First-principles data

According to Boltzmann equation in PET-MAD, on a structure that the potential relaxed and DFT didn't, GeTe2 (P21/c) (temperature: 300) has a mean lattice thermal conductivity at 300 K by the Boltzmann equation in a learned potential of 0.46 W/(m K), a lattice thermal conductivity in its best direction at 300 K by the Boltzmann equation in a learned potential of 0.64 W/(m K), a lattice thermal conductivity in its worst direction at 300 K by the Boltzmann equation in a learned potential of 0.32 W/(m K), a ratio of the best direction's lattice thermal conductivity to the worst's at 300 K by the Boltzmann equation in a learned potential of 1.98, a mean lattice thermal conductivity with one isotope of each element at 300 K by the Boltzmann equation in a learned potential of 0.47 W/(m K) and a mean width of the phonons, as a share of their frequency, at 300 K by the Boltzmann equation in a learned potential of 1.77 %.
According to Boltzmann equation in PET-MAD, on a structure that the potential relaxed and DFT didn't, Cs2MgBr2Cl2 (I4/mmm) (temperature: 300) has a mean lattice thermal conductivity at 300 K by the Boltzmann equation in a learned potential of 1.02 W/(m K), a lattice thermal conductivity in its best direction at 300 K by the Boltzmann equation in a learned potential of 1.29 W/(m K), a lattice thermal conductivity in its worst direction at 300 K by the Boltzmann equation in a learned potential of 0.46 W/(m K), a ratio of the best direction's lattice thermal conductivity to the worst's at 300 K by the Boltzmann equation in a learned potential of 2.79, a mean lattice thermal conductivity with one isotope of each element at 300 K by the Boltzmann equation in a learned potential of 1.02 W/(m K) and a mean width of the phonons, as a share of their frequency, at 300 K by the Boltzmann equation in a learned potential of 6.56 %.
According to Boltzmann equation in PET-MAD, on a structure that the potential relaxed and DFT didn't, platinous sulfide (P6_222) (temperature: 300) has a mean lattice thermal conductivity at 300 K by the Boltzmann equation in a learned potential of 31.04 W/(m K), a lattice thermal conductivity in its best direction at 300 K by the Boltzmann equation in a learned potential of 32.26 W/(m K), a lattice thermal conductivity in its worst direction at 300 K by the Boltzmann equation in a learned potential of 28.62 W/(m K), a ratio of the best direction's lattice thermal conductivity to the worst's at 300 K by the Boltzmann equation in a learned potential of 1.13, a mean lattice thermal conductivity with one isotope of each element at 300 K by the Boltzmann equation in a learned potential of 32.23 W/(m K) and a mean width of the phonons, as a share of their frequency, at 300 K by the Boltzmann equation in a learned potential of 0.41 %.
At the Boltzmann equation in PET-MAD, on a structure that the potential relaxed and DFT didn't level, MgGa3GeN5 (C2221) (temperature: 300) shows a mean lattice thermal conductivity at 300 K by the Boltzmann equation in a learned potential of 87.49 W/(m K), a lattice thermal conductivity in its best direction at 300 K by the Boltzmann equation in a learned potential of 94.80 W/(m K), a lattice thermal conductivity in its worst direction at 300 K by the Boltzmann equation in a learned potential of 76.63 W/(m K), a ratio of the best direction's lattice thermal conductivity to the worst's at 300 K by the Boltzmann equation in a learned potential of 1.24, a mean lattice thermal conductivity with one isotope of each element at 300 K by the Boltzmann equation in a learned potential of 96.73 W/(m K) and a mean width of the phonons, as a share of their frequency, at 300 K by the Boltzmann equation in a learned potential of 0.34 %.
According to Boltzmann equation in PET-MAD, on a structure that the potential relaxed and DFT didn't, LuCu2ScO4 (R-3m) (temperature: 300) has a mean lattice thermal conductivity at 300 K by the Boltzmann equation in a learned potential of 13.20 W/(m K), a lattice thermal conductivity in its best direction at 300 K by the Boltzmann equation in a learned potential of 13.35 W/(m K), a lattice thermal conductivity in its worst direction at 300 K by the Boltzmann equation in a learned potential of 12.88 W/(m K), a ratio of the best direction's lattice thermal conductivity to the worst's at 300 K by the Boltzmann equation in a learned potential of 1.04, a mean lattice thermal conductivity with one isotope of each element at 300 K by the Boltzmann equation in a learned potential of 13.40 W/(m K) and a mean width of the phonons, as a share of their frequency, at 300 K by the Boltzmann equation in a learned potential of 1.55 %.
At the Boltzmann equation in PET-MAD, on a structure that the potential relaxed and DFT didn't level, Sn2Ge (Pnna) (temperature: 300) shows a mean lattice thermal conductivity at 300 K by the Boltzmann equation in a learned potential of 10.40 W/(m K), a lattice thermal conductivity in its best direction at 300 K by the Boltzmann equation in a learned potential of 11.66 W/(m K), a lattice thermal conductivity in its worst direction at 300 K by the Boltzmann equation in a learned potential of 8.45 W/(m K), a ratio of the best direction's lattice thermal conductivity to the worst's at 300 K by the Boltzmann equation in a learned potential of 1.38, a mean lattice thermal conductivity with one isotope of each element at 300 K by the Boltzmann equation in a learned potential of 10.69 W/(m K) and a mean width of the phonons, as a share of their frequency, at 300 K by the Boltzmann equation in a learned potential of 0.90 %.
At the Boltzmann equation in PET-MAD, on a structure that the potential relaxed and DFT didn't level, TlCu3In6SiTe13 (R3) (temperature: 300) shows a mean lattice thermal conductivity at 300 K by the Boltzmann equation in a learned potential of 0.22 W/(m K), a lattice thermal conductivity in its best direction at 300 K by the Boltzmann equation in a learned potential of 0.25 W/(m K), a lattice thermal conductivity in its worst direction at 300 K by the Boltzmann equation in a learned potential of 0.20 W/(m K), a ratio of the best direction's lattice thermal conductivity to the worst's at 300 K by the Boltzmann equation in a learned potential of 1.27, a mean lattice thermal conductivity with one isotope of each element at 300 K by the Boltzmann equation in a learned potential of 0.22 W/(m K) and a mean width of the phonons, as a share of their frequency, at 300 K by the Boltzmann equation in a learned potential of 6.60 %.
At the Boltzmann equation in PET-MAD, on a structure that the potential relaxed and DFT didn't level, CaNb2O4 (Pbcm) (temperature: 300) shows a mean lattice thermal conductivity at 300 K by the Boltzmann equation in a learned potential of 15.44 W/(m K), a lattice thermal conductivity in its best direction at 300 K by the Boltzmann equation in a learned potential of 21.98 W/(m K), a lattice thermal conductivity in its worst direction at 300 K by the Boltzmann equation in a learned potential of 6.58 W/(m K), a ratio of the best direction's lattice thermal conductivity to the worst's at 300 K by the Boltzmann equation in a learned potential of 3.34, a mean lattice thermal conductivity with one isotope of each element at 300 K by the Boltzmann equation in a learned potential of 15.59 W/(m K) and a mean width of the phonons, as a share of their frequency, at 300 K by the Boltzmann equation in a learned potential of 0.66 %.
At the Boltzmann equation in PET-MAD, on a structure that the potential relaxed and DFT didn't level, ZnGa2GeN4 (I-42m) (temperature: 300) shows a mean lattice thermal conductivity at 300 K by the Boltzmann equation in a learned potential of 89.73 W/(m K), a lattice thermal conductivity in its best direction at 300 K by the Boltzmann equation in a learned potential of 89.75 W/(m K), a lattice thermal conductivity in its worst direction at 300 K by the Boltzmann equation in a learned potential of 89.71 W/(m K), a ratio of the best direction's lattice thermal conductivity to the worst's at 300 K by the Boltzmann equation in a learned potential of 1.00, a mean lattice thermal conductivity with one isotope of each element at 300 K by the Boltzmann equation in a learned potential of 100.17 W/(m K) and a mean width of the phonons, as a share of their frequency, at 300 K by the Boltzmann equation in a learned potential of 0.39 %.
At the Boltzmann equation in PET-MAD, on a structure that the potential relaxed and DFT didn't level, CuBe2BS4 (I-42m) (temperature: 300) shows a mean lattice thermal conductivity at 300 K by the Boltzmann equation in a learned potential of 18.83 W/(m K), a lattice thermal conductivity in its best direction at 300 K by the Boltzmann equation in a learned potential of 18.92 W/(m K), a lattice thermal conductivity in its worst direction at 300 K by the Boltzmann equation in a learned potential of 18.66 W/(m K), a ratio of the best direction's lattice thermal conductivity to the worst's at 300 K by the Boltzmann equation in a learned potential of 1.01, a mean lattice thermal conductivity with one isotope of each element at 300 K by the Boltzmann equation in a learned potential of 19.22 W/(m K) and a mean width of the phonons, as a share of their frequency, at 300 K by the Boltzmann equation in a learned potential of 0.88 %.
At the Boltzmann equation in PET-MAD, on a structure that the potential relaxed and DFT didn't level, Ag3TaTe4 (P-43m) (temperature: 300) shows a mean lattice thermal conductivity at 300 K by the Boltzmann equation in a learned potential of 0.70 W/(m K), a lattice thermal conductivity in its best direction at 300 K by the Boltzmann equation in a learned potential of 0.70 W/(m K), a lattice thermal conductivity in its worst direction at 300 K by the Boltzmann equation in a learned potential of 0.70 W/(m K), a ratio of the best direction's lattice thermal conductivity to the worst's at 300 K by the Boltzmann equation in a learned potential of 1.00, a mean lattice thermal conductivity with one isotope of each element at 300 K by the Boltzmann equation in a learned potential of 0.70 W/(m K) and a mean width of the phonons, as a share of their frequency, at 300 K by the Boltzmann equation in a learned potential of 4.92 %.
At the Boltzmann equation in PET-MAD, on a structure that the potential relaxed and DFT didn't level, ZnGe5As2 (R3m) (temperature: 300) shows a mean lattice thermal conductivity at 300 K by the Boltzmann equation in a learned potential of 17.53 W/(m K), a lattice thermal conductivity in its best direction at 300 K by the Boltzmann equation in a learned potential of 20.96 W/(m K), a lattice thermal conductivity in its worst direction at 300 K by the Boltzmann equation in a learned potential of 10.66 W/(m K), a ratio of the best direction's lattice thermal conductivity to the worst's at 300 K by the Boltzmann equation in a learned potential of 1.97, a mean lattice thermal conductivity with one isotope of each element at 300 K by the Boltzmann equation in a learned potential of 18.40 W/(m K) and a mean width of the phonons, as a share of their frequency, at 300 K by the Boltzmann equation in a learned potential of 0.78 %.
According to Boltzmann equation in PET-MAD, on a structure that the potential relaxed and DFT didn't, trizinc diarsenide (P-42_1m) (temperature: 300) has a mean lattice thermal conductivity at 300 K by the Boltzmann equation in a learned potential of 1.56 W/(m K), a lattice thermal conductivity in its best direction at 300 K by the Boltzmann equation in a learned potential of 1.71 W/(m K), a lattice thermal conductivity in its worst direction at 300 K by the Boltzmann equation in a learned potential of 1.49 W/(m K), a ratio of the best direction's lattice thermal conductivity to the worst's at 300 K by the Boltzmann equation in a learned potential of 1.15, a mean lattice thermal conductivity with one isotope of each element at 300 K by the Boltzmann equation in a learned potential of 1.57 W/(m K) and a mean width of the phonons, as a share of their frequency, at 300 K by the Boltzmann equation in a learned potential of 7.24 %. Experimentally, Zn3As2 (phase not stated) has a thermal conductivity of 2.2 W/(m K) (300 K).
According to Boltzmann equation in PET-MAD, on a structure that the potential relaxed and DFT didn't, CdAlSbTe (R3m) (temperature: 300) has a mean lattice thermal conductivity at 300 K by the Boltzmann equation in a learned potential of 8.20 W/(m K), a lattice thermal conductivity in its best direction at 300 K by the Boltzmann equation in a learned potential of 9.03 W/(m K), a lattice thermal conductivity in its worst direction at 300 K by the Boltzmann equation in a learned potential of 6.55 W/(m K), a ratio of the best direction's lattice thermal conductivity to the worst's at 300 K by the Boltzmann equation in a learned potential of 1.38, a mean lattice thermal conductivity with one isotope of each element at 300 K by the Boltzmann equation in a learned potential of 8.35 W/(m K) and a mean width of the phonons, as a share of their frequency, at 300 K by the Boltzmann equation in a learned potential of 0.92 %.
According to Boltzmann equation in PET-MAD, on a structure that the potential relaxed and DFT didn't, Mg2CdV2O8 (P2_1/c) (temperature: 300) has a mean lattice thermal conductivity at 300 K by the Boltzmann equation in a learned potential of 1.27 W/(m K), a lattice thermal conductivity in its best direction at 300 K by the Boltzmann equation in a learned potential of 1.56 W/(m K), a lattice thermal conductivity in its worst direction at 300 K by the Boltzmann equation in a learned potential of 1.09 W/(m K), a ratio of the best direction's lattice thermal conductivity to the worst's at 300 K by the Boltzmann equation in a learned potential of 1.43, a mean lattice thermal conductivity with one isotope of each element at 300 K by the Boltzmann equation in a learned potential of 1.28 W/(m K) and a mean width of the phonons, as a share of their frequency, at 300 K by the Boltzmann equation in a learned potential of 6.16 %.
At the Boltzmann equation in PET-OMat, on a structure that the potential relaxed and DFT didn't level, Li2Zn2Fe2TiO8 (Pbam) (temperature: 300) shows a mean lattice thermal conductivity at 300 K by the Boltzmann equation in a learned potential of 6.82 W/(m K), a mean lattice thermal conductivity with one isotope of each element at 300 K by the Boltzmann equation in a learned potential of 6.89 W/(m K), a mean width of the phonons, as a share of their frequency, at 300 K by the Boltzmann equation in a learned potential of 3.00 %, a share of the lattice thermal conductivity that is tunnelling between modes at 300 K by the Boltzmann equation in a learned potential of 10.00 %, a share of the heat-carrying phonons' scattering that is by four-phonon collisions at 300 K by the Boltzmann equation in a learned potential of 5.0 % and a free path beyond which half of the heat is carried at 300 K by the Boltzmann equation in a learned potential of 43.9 nm.
At the Boltzmann equation in PET-MAD, on a structure that the potential relaxed and DFT didn't level, LuBiS3 (P2_1/m) (temperature: 300) shows a mean lattice thermal conductivity at 300 K by the Boltzmann equation in a learned potential of 2.27 W/(m K), a lattice thermal conductivity in its best direction at 300 K by the Boltzmann equation in a learned potential of 3.40 W/(m K), a lattice thermal conductivity in its worst direction at 300 K by the Boltzmann equation in a learned potential of 1.22 W/(m K), a ratio of the best direction's lattice thermal conductivity to the worst's at 300 K by the Boltzmann equation in a learned potential of 2.79, a mean lattice thermal conductivity with one isotope of each element at 300 K by the Boltzmann equation in a learned potential of 2.27 W/(m K) and a mean width of the phonons, as a share of their frequency, at 300 K by the Boltzmann equation in a learned potential of 2.58 %.
According to Boltzmann equation in PET-OMat, on a structure that the potential relaxed and DFT didn't, ordered Sr0.5Ca0.5CoN (Pmmm) (temperature: 300) (remark: without scattering by spins) has a mean lattice thermal conductivity at 300 K by the Boltzmann equation in a learned potential of 24.44 W/(m K), a lattice thermal conductivity in its best direction at 300 K by the Boltzmann equation in a learned potential of 57.40 W/(m K), a lattice thermal conductivity in its worst direction at 300 K by the Boltzmann equation in a learned potential of 6.96 W/(m K), a ratio of the best direction's lattice thermal conductivity to the worst's at 300 K by the Boltzmann equation in a learned potential of 8.25, a mean lattice thermal conductivity with one isotope of each element at 300 K by the Boltzmann equation in a learned potential of 24.81 W/(m K) and a lattice thermal conductivity along a at 300 K by the Boltzmann equation in a learned potential of 6.96 W/(m K).
At the Boltzmann equation in PET-MAD, on a structure that the potential relaxed and DFT didn't level, Pb2SnO4 (Pbam) (temperature: 300) shows a mean lattice thermal conductivity at 300 K by the Boltzmann equation in a learned potential of 2.35 W/(m K), a lattice thermal conductivity in its best direction at 300 K by the Boltzmann equation in a learned potential of 2.80 W/(m K), a lattice thermal conductivity in its worst direction at 300 K by the Boltzmann equation in a learned potential of 2.07 W/(m K), a ratio of the best direction's lattice thermal conductivity to the worst's at 300 K by the Boltzmann equation in a learned potential of 1.35, a mean lattice thermal conductivity with one isotope of each element at 300 K by the Boltzmann equation in a learned potential of 2.37 W/(m K) and a mean width of the phonons, as a share of their frequency, at 300 K by the Boltzmann equation in a learned potential of 2.92 %.
According to Boltzmann equation in PET-MAD, on a structure that the potential relaxed and DFT didn't, aluminum orthoarsenate (I4_1md) (temperature: 300) has a mean lattice thermal conductivity at 300 K by the Boltzmann equation in a learned potential of 26.29 W/(m K), a lattice thermal conductivity in its best direction at 300 K by the Boltzmann equation in a learned potential of 30.91 W/(m K), a lattice thermal conductivity in its worst direction at 300 K by the Boltzmann equation in a learned potential of 23.98 W/(m K), a ratio of the best direction's lattice thermal conductivity to the worst's at 300 K by the Boltzmann equation in a learned potential of 1.29, a mean lattice thermal conductivity with one isotope of each element at 300 K by the Boltzmann equation in a learned potential of 26.32 W/(m K) and a mean width of the phonons, as a share of their frequency, at 300 K by the Boltzmann equation in a learned potential of 0.87 %.
According to Boltzmann equation in PET-MAD, on a structure that the potential relaxed and DFT didn't, silver aluminium oxide (R-3m) (temperature: 300) has a mean lattice thermal conductivity at 300 K by the Boltzmann equation in a learned potential of 44.91 W/(m K), a lattice thermal conductivity in its best direction at 300 K by the Boltzmann equation in a learned potential of 47.65 W/(m K), a lattice thermal conductivity in its worst direction at 300 K by the Boltzmann equation in a learned potential of 39.41 W/(m K), a ratio of the best direction's lattice thermal conductivity to the worst's at 300 K by the Boltzmann equation in a learned potential of 1.21, a mean lattice thermal conductivity with one isotope of each element at 300 K by the Boltzmann equation in a learned potential of 45.60 W/(m K) and a mean width of the phonons, as a share of their frequency, at 300 K by the Boltzmann equation in a learned potential of 0.83 %.
At the Boltzmann equation in PET-MAD, on a structure that the potential relaxed and DFT didn't level, ZnGeTeO6 (P4_2nm) (temperature: 300) shows a mean lattice thermal conductivity at 300 K by the Boltzmann equation in a learned potential of 15.78 W/(m K), a lattice thermal conductivity in its best direction at 300 K by the Boltzmann equation in a learned potential of 17.32 W/(m K), a lattice thermal conductivity in its worst direction at 300 K by the Boltzmann equation in a learned potential of 15.01 W/(m K), a ratio of the best direction's lattice thermal conductivity to the worst's at 300 K by the Boltzmann equation in a learned potential of 1.15, a mean lattice thermal conductivity with one isotope of each element at 300 K by the Boltzmann equation in a learned potential of 16.21 W/(m K) and a mean width of the phonons, as a share of their frequency, at 300 K by the Boltzmann equation in a learned potential of 1.21 %.
According to Boltzmann equation in PET-MAD, on a structure that the potential relaxed and DFT didn't, AlTaO4 (I41md) (temperature: 300) has a mean lattice thermal conductivity at 300 K by the Boltzmann equation in a learned potential of 10.49 W/(m K), a lattice thermal conductivity in its best direction at 300 K by the Boltzmann equation in a learned potential of 13.34 W/(m K), a lattice thermal conductivity in its worst direction at 300 K by the Boltzmann equation in a learned potential of 9.06 W/(m K), a ratio of the best direction's lattice thermal conductivity to the worst's at 300 K by the Boltzmann equation in a learned potential of 1.47, a mean lattice thermal conductivity with one isotope of each element at 300 K by the Boltzmann equation in a learned potential of 10.49 W/(m K) and a mean width of the phonons, as a share of their frequency, at 300 K by the Boltzmann equation in a learned potential of 1.87 %. Experiment gives AlTaO4 (C2/m) a thermal conductivity of 3.9 W/(m K) (polycrystal, 94.5% dense, 298 K, laser flash with DSC heat capacity).
According to Boltzmann equation in PET-MAD, on a structure that the potential relaxed and DFT didn't, magnesium indate (Fd-3m) (temperature: 300) has a mean lattice thermal conductivity at 300 K by the Boltzmann equation in a learned potential of 24.57 W/(m K), a lattice thermal conductivity in its best direction at 300 K by the Boltzmann equation in a learned potential of 24.57 W/(m K), a lattice thermal conductivity in its worst direction at 300 K by the Boltzmann equation in a learned potential of 24.57 W/(m K), a ratio of the best direction's lattice thermal conductivity to the worst's at 300 K by the Boltzmann equation in a learned potential of 1.00, a mean lattice thermal conductivity with one isotope of each element at 300 K by the Boltzmann equation in a learned potential of 24.67 W/(m K) and a mean width of the phonons, as a share of their frequency, at 300 K by the Boltzmann equation in a learned potential of 1.21 %.
According to Boltzmann equation in PET-MAD, on a structure that the potential relaxed and DFT didn't, ScPdBi (F-43m) (temperature: 300, grain: 50) has a mean lattice thermal conductivity at 300 K by the Boltzmann equation in a learned potential of 9.25 W/(m K), a lattice thermal conductivity in its best direction at 300 K by the Boltzmann equation in a learned potential of 9.25 W/(m K), a lattice thermal conductivity in its worst direction at 300 K by the Boltzmann equation in a learned potential of 9.25 W/(m K), a ratio of the best direction's lattice thermal conductivity to the worst's at 300 K by the Boltzmann equation in a learned potential of 1.00, a mean lattice thermal conductivity with one isotope of each element at 300 K by the Boltzmann equation in a learned potential of 9.33 W/(m K) and a mean width of the phonons, as a share of their frequency, at 300 K by the Boltzmann equation in a learned potential of 0.79 %.